- PbZnSe2 (Pmn21): PET-OMAD-S (machine-learned potential) (remark: without LO-TO splitting) highest optical phonon frequency at Γ 223 cm⁻¹
- Co4RuWSi4 (Cmmm, No. 65): r2SCAN (remark: doubtful: the cell and its end members may not have kept one structure) Co2WSi2–Co2RuSi2 mixing energy (I4/mmm endmembers as reference) 14.97 meV atom⁻¹
- CaAuZn3 (I4mm): HSE06 calculated E_gap 0.0 eV
- BaB2ZrS3O3 (P1, No. 1): HSE06 calculated direct band gap 3.509 eV
- magnesium telluride (F-43m, No. 216): DD-RSH-CAM calculated E_gap 3.8 eV; vs measured: band gap = 3.6 eV
- La2Al3Sn (Pmm2, No. 25): PBEsol calculated E_gap 0.0 eV
- orthorhombic copper germanate: PBEsol+D3(BJ) (remark: not the ground state) largest atomic spin magnetic moment 0.554 Bohr magnetons
- MgZnAl4O8 (R3m, No. 160): vdW-DF-cx calculated E_gap 4.1 eV
- RbKZn2Sb2 (P-3m1): HSE06 (remark: doubtful: two programs disagree under PBEsol) c-axis lattice parameter 11.01 Å
- MgCdHgTe3 (P3m1, No. 156): PET-OMat-S (machine-learned potential) (remark: without LO-TO splitting) highest optical phonon frequency at Γ 244 cm⁻¹
- WPtHg (P4/nmm, No. 129), at the lattice parameters of WPtAg: vdW-DF3-opt1 DOS near E_F (about ±0.2 eV) 0.490 states/eV per atom
- BaAu2Sn2 (I4/mmm, No. 139), +4.5% shear deformation between [110] and [001]: MACE-MPA-0 (machine-learned potential) E_strain 3.909 meV atom⁻¹, shear component of the stress tensor 1.016 GPa
- Ca2PdIn (P4/mmm, No. 123): PET-MAD-S 1.6 (machine-learned potential) volume per atom 25 A^3/atom
- BaSrAuP (F-43m, No. 216): r2SCANh volume per atom 29 A^3/atom
- Ti2N2O (I4/mmm, No. 139): PBEsol (remark: doubtful: two programs disagree under PBEsol) average linear thermal expansion coefficient at 300 K 1.482 10⁻⁶/K, Grüneisen coefficient at a temperature of 300 K 0.377
- YPt4Ag (F-43m, No. 216): PET-MAD-S 1.6 (machine-learned potential) E_f -0.8 eV/atom
- W2Co3Cu (R-3m, No. 166): r2SCAN (remark: doubtful: the cells may be in different spin or electronic states, so their differences needn't come from the stated change) E_f 0.1 eV/atom
- Bi2Pd (Fm-3m, No. 225): r2SCAN (remark: without LO-TO splitting) highest optical phonon frequency at Γ 109 cm⁻¹
- Sr2SeH2 (I4/mmm): AM05 calculated E_gap 2.1 eV
- RbCu3O2 (P-3m1, No. 164): PBEsol (remark: without LO-TO splitting) highest optical phonon frequency at Γ 630 cm⁻¹
- ZrTa2Nb2 (C2/m, No. 12): r2SCAN volume per atom 19 A^3/atom
- BeLiVO4 (I-4, No. 82): HSE06 calculated direct band gap 5.361 eV
- ordered Hf2In0.5Al0.5 (P-6m2, No. 187): r2SCAN (ρλ)_c 8.710 10⁻¹⁶ Ω m²
- zinc hexafluorostannate (R-3, No. 148): r2SCAN (remark: doubtful: two programs disagree under PBEsol) a-axis length 5.139 Å, c-axis lattice parameter 13.94 Å; vs measured: a = 5.216, c = 13.801 Å (powder)